Compound; Space group; Case; Functional; Remark; net magnetic moment μ [μB/atom]; measured
Fe2Ir3Zn; P4/mmm; (110) surface, 7.6 Å film; GGA-PBEsol; -; 0.78; -
ordered MgCo2As1.5P0.5; Amm2, orthorhombic; -; PBEsol+SOC; -; 0.18; -
SnVSSe3; Pm, monoclinic; 2D form, 1 monolayer; rVV10; -; 0.13; -
Ba2TiRuO6; Fm-3m; -; r2SCAN meta-GGA; doubtful: two programs disagree under PBEsol; 0.20; -
Ga5Mn2; P4/mbm, tetragonal; -; GGA-PBEsol; -; 0.57; saturation moment per atom 0.3871 μB (magnetisation measurement)
uranium nitride chloride (100); P4/nmm, tetragonal; film thickness 3.8 Å; GGA-PBEsol; -; 0.67; -
L10 FeNi; P4/mmm; -; r2SCAN meta-GGA; -; 1.72; Fe0.5Ni0.5 (alloy, Fm-3m): saturation moment per atom 1.56 μB (single crystal, 300 K, disordered, volume magnetization)
Cs2KMoBr3Cl3; Fmm2; -; r2SCAN meta-GGA; -; 0.30; -
NpS; Fm-3m; (001) surface, 5.4 Å film; PBEsol+SOC; -; 1.76; -
ZrV2SnSe8; C2; sheet, 2 layers; vdW-DF-cx; -; 0.15; -
NiFe2Te2; Ibam, orthorhombic; 2D form, number of layers: 2; rVV10; -; 1.00; -
CrCuBaTe3; P2_1/m, monoclinic; -; optB88-vdW; -; 0.50; -
RuCoNi2; R-3m; -; HSE06 hybrid DFT; -; 1.26; -
lanthanum cobaltite (100); Pnma, orthorhombic; film thickness 8.0 Å; GGA-PBEsol; -; 0.32; -
Co2PtNi2; -; (110) film, about 7 Å thick (on the ordered crystal's own axes), with Pd for the outermost Pt; GGA-PBEsol; -; 1.02; -
Al5Cr2V2; Immm, orthorhombic; -; GGA-PBEsol; -; 0.20; -